Calculated properties

Formula; Symmetry; System; Theory; Remark; Highest-frequency Γ mode without LO–TO splitting [cm⁻¹]; experiment
hcp magnesium; P6_3/mmc; biaxial ε∥ = -1.2%, (11-20) plane; MEAM (force field); without LO-TO splitting; 258; unstrained Mg (hcp, P63/mmc): highest zone-centre phonon = 7.23 THz (290 K, Γ3+ mode, from force-constant fit to measured phonon data)
cubic Ge2O6SnZr; Fm-3m; -; MACE-MPA-0 (machine-learned potential); without LO-TO splitting; 861; -
rhombohedral ordered K0.5Na0.5F; R-3m; -; PBE+D3(BJ); without LO-TO splitting; 289; -
orthorhombic tin monoxide (SnO); Pmn2_1; biaxial ε∥ = -3%, (010) plane; rVV10; without LO-TO splitting; 453; -
vacancy-ordered double perovskite cesium tellurium chloride; Fm-3m; biaxial ε∥ = -1%, (001) plane; DFT (PBEsol); without LO-TO splitting; 279; unstrained Cs2TeCl6 (Fm-3m): highest zone-centre phonon = 286 cm⁻¹ (powder, Raman)
3C-silicon carbide; -; biaxial ε∥ = +1%, (001) plane; MACE-MPA-0 (machine-learned potential); without LO-TO splitting; 736; unstrained SiC (3C (zinc blende), F-43m): highest zone-centre phonon = 797.5 cm⁻¹ (292 K, FTIR reflectance)
L10 CuNi; -; -; DFT (PBE); without LO-TO splitting; 271; -
rock-salt TiN; Fm-3m; -; DFT-LDA; without LO-TO splitting; 554; -